Computed values

[GGA-PBEsol] S8 Sn1 Ti3 (P-4) (remark: without LO-TO splitting): highest phonon wavenumber at q = 0 (without LO–TO splitting) = 444 1/cm
[PET-MAD-S 1.6 (machine-learned potential)] Ag1 K1 N2 Pb1 (P-4m2): formation energy per atom = 0.79 eV per atom
[GGA-PBEsol] fluorite-type MgF2: atomic volume = 10.0 A^3/atom; vs experiment: MgF2 (P42/mnm): volume 10.73 Å³/atom (diffraction)
[GGA-PBEsol] Au2C3I (R-3m): ρ = 9.792 g/cc, mean nearest-neighbour (NN) spacing = 2.109 Å, length of lattice vector a = 6.247 Å, lattice parameter c = 16.76 Å, mean distance d_avg of the 3 nearest atoms from the C site = 2.108 Å
[GGA-PBEsol] Cu1 Ni1 Se1 Te1 (R3m), at 12 GPa: computed band gap = 0.00 eV
[r2SCAN+rVV10] Ag1 Al1 O2 (I4mm), at 8 GPa: computed band gap = 0.00 eV; vs experiment: Ag1 Al1 O2 (Pna21): optical gap 2.95 eV (at an unstated temperature, on a powder)
[r²SCAN] Ir1 Pt1 (R-3m), +1.5% biaxial strain in the (10-10) plane: electronic DOS in a window of about ±0.2 eV centered on the Fermi energy = 1.330 states/eV per atom, mean Fermi speed = 4.775 10⁵ m/s, strain energy per atom = 10.23 meV per atom, mean biaxial stress (tension positive) = 7.070 GPa
[rSCAN] Be1 Bi2 Ge1 (R3m): electronic DOS in a window of about ±0.2 eV centered on the Fermi energy = 0.124 states/eV per atom
[GGA-PBE] Al1 Se2 Tl1 (I4/mcm), +2.25% biaxial strain in the (100) plane, other dimensions held: computed band gap = 0.58 eV
[PBE+SOC] Pt1 Se1 Te1, ultrathin sheet: electronic DOS in a window of about ±0.2 eV centered on the Fermi energy = 0.340 states/eV per atom
[rev-vdW-DF2] As2 B3 In1 N2 (Pmm2): ρ = 4.618 g/cc, mean nearest-neighbour (NN) spacing = 1.671 Å, length of lattice vector a = 3.290 Å, b = 6.123 Å, lattice parameter c = 5.803 Å, mean distance d_avg of the 2 nearest atoms from the In site = 1.978 Å
[r²SCAN] NbAlN2 (P-3m1), +2.4% biaxial strain in the (0001) plane: electronic DOS in a window of about ±0.2 eV centered on the Fermi energy = 0.274 states/eV per atom, mean Fermi speed = 4.468 10⁵ m/s, strain energy per atom = 21.66 meV per atom, mean biaxial stress (tension positive) = 14.20 GPa
[PBE+D3(BJ)] Ag1 Br2 I2 In1 (P2/m) (remark: doubtful): orientationally averaged effective hole mass (harmonic average) = 0.921 m_0
[PBE+D3(BJ)] Pt1 S4 Sn1 (P2/m), on the lattice of TiPtS4: computed band gap = 0.90 eV
[SCAN] Ga5PSb4 (R3m): computed band gap = 0.00 eV
[B3LYP] O4 Si1 Ti1 (P2), -1.5% biaxial strain in the (100) plane: computed band gap = 6.01 eV